First-principles data

MnF2Cl2 [P2/c], at p = 4.5 GPa by r²SCAN+rVV10 -> V/N 15.5 A^3/atom
B2 TiRu, -4.5% [111] uniaxial strain by PBEsol -> V/N 13.9 A^3/atom [experiment: unstrained TiRu (Pm-3m): volume = 14.47 Å³/atom (diffraction)]
RuAg4 [R-3m] by r²SCAN+rVV10 -> V/N 16.2 A^3/atom
InGa2Al3Sb6 [P3m1], -2% biaxial strain in the (11-20) plane by LDA -> V/N 28.3 A^3/atom
ZrAgAl [P-6m2], +1.5% [0001] uniaxial strain by PBEsol -> V/N 18.3 A^3/atom
KAu3S2 [P-3m1] by r2SCAN -> V/N 27.1 A^3/atom
Hf2TiN [P63/mmc] by HSE06 -> V/N 16.2 A^3/atom
MgHg3SeTe3 [R3m], +0.8% biaxial strain in the (0001) plane by SOGGA -> V/N 32.8 A^3/atom
CsRbAu2Te2Se4 [C2] by PBEsol+D3(BJ) -> V/N 28.6 A^3/atom
HfTiNi2Ge2 [R3m] by r²SCAN+rVV10 -> V/N 15.5 A^3/atom
Na2CuAsSe4 [I-42m] by PBEsol -> V/N 26.1 A^3/atom
Sc2InAlN4 [Pm], -1% [010] uniaxial strain by r2SCAN -> V/N 13.5 A^3/atom
Ba3SrTa2O9 [P-3m1], -1.2% biaxial strain in the (10-10) plane by PBEsol -> V/N 15.1 A^3/atom [experiment: unstrained Ba3SrTa2O9 (P63/mmc): volume = 16.34 Å³/atom (diffraction)]
rock-salt CsBr [Fm-3m] by SCAN+rVV10 -> V/N 47.1 A^3/atom
Na3PTe4 [I-43m] by SevenNet-l3i5 (machine-learned potential) -> V/N 30.7 A^3/atom
chalcopyrite magnesium silicon nitride by WC -> V/N 10.7 A^3/atom